First-principles data

1. Zn7CuO8 (zinc copper oxide) (P4/mmm, no. 123), +2% isotropic strain within the (110) plane: DFT-HSE06 magnetic moment 0.06 μB/atom
2. scheelite WCaO4, uniaxial strain ∥ [001]: +3%: revTPSS computed band gap 4.17 eV
3. HgCa2C3N6 (C2/m, no. 12): DFT-HSE06 volume 14.5 Å³/atom
4. Ti-Ir compound Ti2Ir (I4/mcm, no. 140): DFT-PBEsol volume 16.5 Å³/atom
5. Li3AsSSe3 (Cm): PET-OMat-S (machine-learned potential) formation energy -0.75 eV/atom
6. Hf-Co-Ga compound HfCoGa2 (Cmcm, no. 63): r2SCAN+SOC computed band gap 0.00 eV
7. CrMnF6 (chromium manganese fluoride) (R-3, no. 148), in the unit cell of CrNiF6: DFT-PBEsol density of states within about 0.2 eV of the Fermi level 0.524 states/eV per atom, spin polarisation near the Fermi level 82.57 %, largest spin moment on one atom 3.280 μB
8. ZnHg4SeTe4 (Imm2): DFT-PBEsol formation energy -0.20 eV/atom
9. PbHgZn2Se4 (lead mercury zinc selenide) (P3m1, no. 156): DFT-HSE06 volume 28.3 Å³/atom
10. HgGeS (P3m1): r2SCAN+rVV10 formation energy -0.16 eV/atom
11. Li6MoO6 (lithium molybdenum oxide) (R-3, no. 148): B1WC volume 9.1 Å³/atom
12. In3AuSb4 (indium gold antimonide) (P4/mmm, no. 123): MS2 density of states within about 0.2 eV of the Fermi level 0.529 states/eV per atom
13. Ru-Co-Ni compound Ru6CoNi3 (P4mm, no. 99), -3.6% isotropic strain within the (001) plane: DFT-r2SCAN magnetic moment 0.31 μB/atom
14. Y2CuGe6 (yttrium copper germanide) (Amm2, no. 38), uniaxial strain ∥ [010]: +2%: PET-OMat-S (machine-learned potential) energy relative to the unstrained cell 2.280 meV/atom, uniaxial stress, positive in tension 1.852 GPa
15. CuPtF6 (copper platinum fluoride) (P-1, no. 2): DFT-r2SCAN (remark: doubtful) hole mass (harmonic mean over directions) 8.359 m_e
16. HfTiNi2Si2 (R3m), -1.5% biaxial strain in the (0001) plane, other dimensions held: DFT-r2SCAN hole mass (harmonic mean over directions) 0.820 m_e, mean in-plane stress, positive in tension -6.496 GPa
17. YScTi2V2Ir4 (C222): DFT-r2SCAN density of states within about 0.2 eV of the Fermi level 0.703 states/eV per atom
18. Y3Ag4SbO4S4 (I4mm, no. 107): DFT-PBEsol electron effective mass 0.48 m_e
19. Ta-Pd compound Ta5Pd2 (I4/mmm, no. 139), uniaxial strain ∥ [100]: +3.6%, transverse dimensions constant: MS1 density of states within about 0.2 eV of the Fermi level 0.888 states/eV per atom
20. Nb-Rh-Co compound NbRhCo4 (F-43m, no. 216), ↑↑↓↓: DFT-PBEsol (remark: doubtful) energy relative to the parallel start 73.13 meV per Co atom
21. Mo-Rh-Co compound MoRh3Co2 (P-6m2, no. 187): DFT (LDA) (remark: doubtful: it includes the strain energy of another functional's geometry) formation energy 0.04 eV/atom
22. ZrNb3Se8 (zirconium niobium selenide) (R-3m, no. 166), -1.2% isotropic strain within the (0001) plane: MS-PBEl computed band gap 0.00 eV
23. Ti3VO8 (titanium vanadium oxide) (Immm, no. 71): DFT-HSE06 magnetic moment 0.08 μB/atom
24. C2H2N4O12 (P21/c, no. 14), -1.2% isotropic strain within the (010) plane: r2SCAN+D3(BJ) lattice constant a 7.516 Å, lattice constant b 7.332 Å, lattice constant c 8.089 Å, density 2.061 g/cm³, mean distance to the nearest neighbour 1.214 Å, shortest distance from O to its first shell of neighbours 1.189 Å [experiment: C2H2N4O12 (P21/c): a = 7.549, b = 7.3, c = 8.376 Å (single crystal, 173 K, single-crystal X-ray diffraction, on the paper's own axes)]
25. CuV2O6 (copper vanadium oxide) (P-1, no. 2), (001) biaxial strain, ε∥ = -2.4%, ε⊥ = 0: DFT-r2SCAN magnetic moment 0.11 μB/atom
26. Sr-Pt-Cu compound Sr2PtCu (P63/mmc, no. 194), +3% isotropic strain within the (0001) plane: CHGNet 0.3.0 (machine-learned potential) volume 33.2 Å³/atom
27. MoPSb (Cmc21, no. 36), -1.6% isotropic strain within the (100) plane: DFT-PBEsol volume 17.2 Å³/atom
28. PbSi8C (R3m, no. 160): DFT-HSE06 volume 19.6 Å³/atom
29. Au2AgCuBa4O8 (I4/mmm, no. 139), at 7.5 GPa: PBEsol+DMFT largest lasting moment of a d shell in the paramagnet 0.039 μB, largest instantaneous moment of a d shell 0.777 μB, mass enhancement of the quasiparticles 1.010
30. Sr4Li4As3P (Pm, no. 6), at 2 GPa: DFT-r2SCAN volume 21.8 Å³/atom
31. Rh-Al compound Rh7Al (Fm-3m, no. 225): GFN1-xTB (tight binding) shear modulus (Hill average) 106.3 GPa, Young's modulus (Hill average) 267.7 GPa, elastic constant C11 285.5 GPa, elastic constant C12 134.6 GPa, elastic constant C44 133.8 GPa, Poisson's ratio (Hill average) 0.259
32. Cd3Sn2S3Se2 (R3m, no. 160): DFT-r2SCAN volume 29.8 Å³/atom